First-principles data

According to r2SCAN, Li2MgZn (Fm-3m) has an electrical resistivity at 300 K of 10.1 micro-ohm cm.
According to PBEsol, HfV₃B₈ (#191) has an electrical resistivity at 300 K of 10.0 micro-ohm cm.
At the PBEsol level, W2RuPt (I4/mmm) shows an electrical resistivity at 300 K of 9.4 micro-ohm cm.
At the PBEsol level, Au₅GeSb (#123) shows an electrical resistivity at 300 K of 29.0 micro-ohm cm.
According to r2SCAN, TiZrMoIr (#216) has an electrical resistivity at 300 K of 23.5 micro-ohm cm.
According to r2SCAN, Pd₅AgSi (#123) has an electrical resistivity at 300 K of 5.6 micro-ohm cm.
At the PBEsol level, W₂RuN (#187) shows an electrical resistivity at 300 K of 27.3 micro-ohm cm.
According to r2SCAN, V₄ZnC₂P (#187) has an electrical resistivity at 300 K of 32.6 micro-ohm cm.
At the PBEsol level, CaScCu₂Ga₂ (#164) shows an electrical resistivity at 300 K of 16.7 micro-ohm cm.
According to PBEsol, Mg3Y3Zn2Al (P-62m) has an electrical resistivity at 300 K of 50.0 micro-ohm cm.
In the lab, unstrained LaNi2P2 (I4/mmm) shows a resistivity of 152 μΩ cm (polycrystal, 300 K, four-probe ac). At the r2SCAN level, LaNi₂P₂ (#139) (under biaxial strain of +2% in the (001) plane, other dimensions fixed) shows an electrical resistivity at 300 K of 52.5 micro-ohm cm.
At the r2SCAN level, Zr₄Cu (#139) shows an electrical resistivity at 300 K of 55.9 micro-ohm cm.
At the PBEsol level, Ti2NSb (P63/mmc) shows an electrical resistivity at 300 K of 16.6 micro-ohm cm.
According to PBEsol, ZrAuCu₄ (#216) has an electrical resistivity at 300 K of 36.3 micro-ohm cm.
At the PBEsol level, Ta2W2CN3 (P3m1) shows an electrical resistivity at 300 K of 53.0 micro-ohm cm.
At the PBEsol level, Nb₂Ti₂CN₂ (#44) (cell parameters taken from Nb₂Mo₂CN₂) shows an electrical resistivity at 300 K of 38.8 micro-ohm cm.
At the r2SCAN level, TaTi₂N₃ (#38) shows an electrical resistivity at 300 K of 75.8 micro-ohm cm.
At the PBEsol level, MoNiSn (#194) shows an electrical resistivity at 300 K of 40.8 micro-ohm cm.
According to PBEsol, PtNiAl₂ (#8) has an electrical resistivity at 300 K of 11.5 micro-ohm cm.
According to PBEsol, SrAu2AgZn2 (P-3m1) has an electrical resistivity at 300 K of 11.3 micro-ohm cm.
At the r2SCAN level, W₄TaN₅ (#187) (remark: doubtful) shows an electrical resistivity at 300 K of 80.6 micro-ohm cm.
At the r2SCAN level, NbRuPt₂ (#123) shows an electrical resistivity at 300 K of 18.6 micro-ohm cm.
According to PBEsol, TiTaNbRh (#216) (remark: doubtful: two programs disagree under PBEsol) has an electrical resistivity at 300 K of 22.4 micro-ohm cm.
At the PBEsol level, NiAsS (#31) shows an electrical resistivity at 300 K of 24.3 micro-ohm cm.